Na3LaAc2Te6 [C2/m] by rev-vdW-DF2 -> calculated E_gap 1.6 eV
2H-GaAs by HISS -> calculated E_gap 1.8 eV [lab value: GaAs (ZnS type, F-43m): band gap 1.35 eV (298 K)]
MgTiTa [P4/nmm] by HSE12s -> calculated E_gap 0.0 eV
Mg2GeO4 [Imma], using the Mg2SiO4 cell parameters by B3PW91 -> calculated E_gap 5.6 eV [lab value: Mg2GeO4 (spinel, Fd-3m): optical gap 5.1 eV (film, spectroscopic ellipsometry)]
CrPd2Zn [Fmmm] by HSE06 -> calculated E_gap 0.0 eV
CsLiSnBr4Cl2 [C2], -2% biaxial strain in the (001) plane by DD-RSH-CAM -> calculated E_gap 5.3 eV
ZnGa2GeN4 [Pm] by optB86b-vdW -> calculated E_gap 0.8 eV [lab value: ZnGa2GeN4 (alloy, P63mc): band gap 3.02 eV]
Li2BaTe2 [I4/mmm] by r²SCAN -> calculated E_gap 1.7 eV
monoclinic SiAs [C2/m], at 3 GPa by DD-PBE0 -> calculated E_gap 0.9 eV [lab value: SiAs (C2/m) at ambient pressure: band gap 1.45 eV (powder, diffuse reflectance)]
MoP2 [C2/m], +3% (001) biaxial strain, out-of-plane dimension fixed by HISS -> calculated E_gap 0.0 eV [lab value: unstrained MoP2 (orthorhombic Cmc21): band gap 0 eV (metallic, no gap)]
beta-GaS [P63/mmc], +1.2% shear strain between [1-100] and [0001] by HSE06+D3 -> calculated E_gap 2.5 eV [lab value: unstrained GaS (P63/mmc): band gap 2.5 eV]
Mg3BN3 [P4/mmm], initial structure: P4/mmm by HSE06 -> calculated E_gap 1.2 eV
Gd3HfO [P-4m2] by HSE12s -> calculated E_gap 0.0 eV
MnFe2Al3 [Cmmm] by HSE06 -> calculated E_gap 0.0 eV
Ag3AlGa2Se6 [C2] by r²SCAN -> calculated E_gap 0.6 eV
TiAuIn [F-43m], +3% (001) biaxial strain, out-of-plane dimension fixed by HSE06 -> calculated E_gap 0.6 eV
T′-La2PdO4 [I4/mmm] by r²SCAN -> calculated E_gap 0.0 eV
alpha-CuInSe2, under uniaxial strain of -1.6% in the [110] direction by r²SCAN -> calculated E_gap 0.0 eV [lab value: unstrained CuInSe2 (I-42d): band gap 1.04 eV (298 K)]
La2Co2NiPtAs4 [C222] by HSE06 -> calculated E_gap 0.0 eV
B2PSb [R3m], +3% biaxial strain in the (0001) plane by GLLB-SC -> calculated E_gap 0.9 eV
SnGeSi4 [P3m1], at a pressure of 1 GPa by PBE0-1/3 -> calculated E_gap 1.7 eV
Pb4SSe2Te [Cmmm] by MN12-SX -> calculated E_gap 1.0 eV
La2Y2O4TeSe [Amm2] by r2SCAN+SOC -> calculated E_gap 2.4 eV
r-BS by LDA -> calculated E_gap 1.8 eV [lab value: band gap 3.1 eV (rhombohedral layered r-BS, powder, 300 K, UV-visible absorption spectroscopy)]
ZrMo2VSi4 [Pmm2] by GGA-PBEsol -> calculated E_gap 0.0 eV
InAl3As2Sb2 [R3m], at a pressure of 6 GPa by TASK -> calculated E_gap 1.7 eV
tetragonal SiS2, +0.8% equibiaxial strain in (001) by GW (G0W0 from r2SCAN) -> calculated E_gap 4.8 eV
B2 CoGa [Pm-3m] by GGA-PBEsol -> calculated E_gap 0.0 eV
InGa4P5 [Imm2], using the InGa4As5 cell parameters by r2SCAN+rVV10 -> calculated E_gap 1.0 eV
GeN3Cl [P21/m], using the PbN3Cl cell parameters by PBE0 -> calculated E_gap 3.5 eV
Mg3CdSe4 [P-43m] by DD-r2SCANH -> calculated E_gap 3.7 eV
Co2AlSi2 [P-3m1] by HSE12s -> calculated E_gap 0.0 eV